DFT results

According to optB88-vdW, rhombohedral In₄AlAs₃Sb₂ (R3m) (-1.5% (0001) biaxial strain) has a DOS within ~0.2 eV of E_F of 0.037 states/eV per atom.

According to r2SCAN, hexagonal AlNi₂In (P6₃/mmc) has an E_form of -0.4 eV per atom.

According to BEEF-vdW, SC16 GaAs (remark: without LO-TO splitting) has a highest optical phonon frequency at Γ of 237 1/cm. In experiments on GaAs (F-43m), the highest zone-centre phonon is 268.2 cm⁻¹ (far-infrared ellipsometry).

At the SevenNet-l3i5 (machine-learned potential) level, Hf2ZrMoN4 (Pmmm) shows an average volume per atom of 12 Å^3/atom.